{"compound": "ScMn2Pd9", "space_group": "P4/mmm, tetragonal", "method": "phonons alone in PBEsol, with the spins held in order, at 300 K", "phonon-limited electron mean free path at 300 K [nm]": 11.7, "phonon contribution to the electrical resistivity at 300 K [μΩ cm]": 17.36}
{"compound": "TmAsSe", "space_group": "P4/nmm", "method": "r2SCAN+rVV10", "remark": "4f moments left out", "magnetic moment per atom [Bohr magnetons per atom]": 0.00}
{"compound": "SrSc2S4", "space_group": "Pnma, orthorhombic", "lab value": "volume = 21.44 Å³/atom (diffraction)", "method": "r2SCAN+rVV10", "volume per atom [Å³/atom]": 21.5}
{"compound": "spinel ZnRh2O4", "method": "DFT (r2SCAN)", "BTE-calculated LTC along the a axis at 300 K using r2SCAN [W/(m K)]": 52.54, "lattice thermal conductivity along the b axis at 300 K (BTE, r2SCAN) [W/(m K)]": 52.54, "c-axis lattice thermal conductivity at 300 K from the Boltzmann transport equation with r2SCAN [W/(m K)]": 52.54, "phonon MFP at 50% of cumulative κ_L at 300 K from the Boltzmann transport equation with r2SCAN [nm]": 183.4, "average lattice thermal conductivity κ_L at 300 K without isotope scattering (Boltzmann transport equation, r2SCAN) [W/(m K)]": 54.74, "four-phonon (4ph) share of scattering among the phonons responsible for heat transport at 300 K from the Peierls–Boltzmann equation in r2SCAN [%]": 6.4}
{"compound": "Sc3In5O12", "space_group": "Ia-3d, cubic", "method": "DFT (r2SCAN)", "theoretical density [g/cm^3]": 5.88, "energy above the convex hull of competing phases [meV per atom]": 297, "crystal binding energy relative to isolated atoms [eV per atom]": 5.21}
{"compound": "Y3Pd2Zn9", "space_group": "Immm", "system": "(031) surface", "method": "DFT (r2SCAN)", "surface energy per unit area [J/m²]": 1.34}
{"compound": "cotunnite-type BaH2", "method": "hybrid DFT (HSE06)", "calculated bandgap [eV]": 3.79}
{"compound": "PrCuZn", "space_group": "Pnma, orthorhombic", "method": "DFT (r2SCAN)", "remark": "4f moments left out", "magnetic moment per atom [Bohr magnetons per atom]": 0.00}